Calculated properties

compound	symmetry	case	method	remark	result	measured
Sn$_4$HfSe$_{10}$	P$\bar{3}$m1, trigonal	-1.5% biaxial strain in the (0001) plane	HSE06@PBE	-	calculated minimum direct band gap 1.583 eV	-
C$_{12}$H$_{30}$I$_4$N$_2$	C2/m, monoclinic	-	HISS+SOC	-	calculated minimum direct band gap 2.851 eV	-
ScGaN2	P3m1	at 3 GPa	HSE06	-	calculated minimum direct band gap 3.491 eV	-
Ga4Si3GeO14	R-3m	-	HSE06	-	calculated minimum direct band gap 4.167 eV; median photon energy hν for optical transitions 12.78 eV	-
PbHOBr	P63mc	-	HSE12	-	calculated minimum direct band gap 4.281 eV	-
Bi$_2$Al$_3$AgSe$_2$	P$\bar{4}$m2, tetragonal	at 1 GPa	HSE06	-	calculated minimum direct band gap 0.447 eV	-
Au2ScAsSe4	I-4	-	r2SCAN	-	calculated minimum direct band gap 0.998 eV	-
CuCs$_2$BrCl$_6$	I4/mmm, tetragonal	+1.5% shear strain between [001] and [100]	HSE06	-	calculated minimum direct band gap 1.548 eV; reciprocal of the direction-averaged inverse hole effective mass 0.990 m0; E$_{strain}$ 0.039 meV/atom; shear stress τ 0.035 GPa	-
AlGaPSb	Pmc2$_1$, orthorhombic	on the lattice of GaAlAsSb	SCAN	-	calculated minimum direct band gap 0.339 eV	-
HfBaSe$_3$	I4/mcm, tetragonal	-	RS-DDH	-	calculated minimum direct band gap 1.474 eV	-
ordered MgS$_{0.125}$Se$_{0.875}$	P3m1, trigonal	-3% biaxial strain in the (0001) plane	GW (G0W0@PBEsol)	-	calculated minimum direct band gap 4.014 eV	-
Y2VAsO8	I-4	-	HSE06	-	calculated minimum direct band gap 4.641 eV; median photon energy hν for optical transitions 9.973 eV	-
ZnP$_2$	Pna2$_1$, orthorhombic	at 5 GPa	PBEsol	-	calculated minimum direct band gap 1.728 eV	ZnP2 (P41212) at ambient pressure: smallest direct gap 2.46 eV (optical spectra)
Cs2GaH4F	P4/mmm	on the lattice of Cs2AlH4F	RS-DDH	-	calculated minimum direct band gap 3.870 eV; median photon energy hν for optical transitions 10.85 eV	-
SnCaCl$_4$	C2/m, monoclinic	-	TASK	-	calculated minimum direct band gap 4.400 eV	-
GaHgN$_3$O$_6$	R3, rhombohedral	-	r2SCAN	-	calculated minimum direct band gap 1.865 eV	-
CuScBaS$_3$	Cmcm, orthorhombic	-	HSE06	-	calculated minimum direct band gap 2.026 eV	band gap 2.06 eV (powder, diffuse reflection spectroscopy)
AgH$_4$WNSe$_4$	I$\bar{4}$, tetragonal	-	mBJ	-	calculated minimum direct band gap 1.835 eV	-
monoclinic C12H8AgN5O3	C2, monoclinic	at 1 gigapascals	LDA	-	calculated minimum direct band gap 1.395 eV	-
RhKS$_2$	R3m, rhombohedral	-	HSE06	-	calculated minimum direct band gap 2.417 eV; reciprocal of the direction-averaged inverse hole effective mass 1.349 m0	-
AlAsO$_4$	C222$_1$, orthorhombic	on the lattice of GaAsO4	LDA	-	calculated minimum direct band gap 3.978 eV	-
TiHf$_4$S$_5$Se$_5$	P3m1, trigonal	-1% biaxial strain in the (0001) plane	HSE06+D3(BJ)	doubtful: the run may have ended in a false, metastable or unconverged electronic or spin state	calculated minimum direct band gap 0.802 eV	-
Zn$_4$CdMgSe$_6$	P3m1, trigonal	-0.75% uniaxial strain along [1-100]	HSE06	-	calculated minimum direct band gap 1.966 eV; reciprocal of the direction-averaged inverse hole effective mass 0.477 m0; E$_{strain}$ 0.341 meV/atom; axial stress under uniaxial loading (tensile positive) -0.500 GPa	-
CuSiSbS	R3m, rhombohedral	-	PBE0	-	calculated minimum direct band gap 2.376 eV; median photon energy hν for optical transitions 5.207 eV	-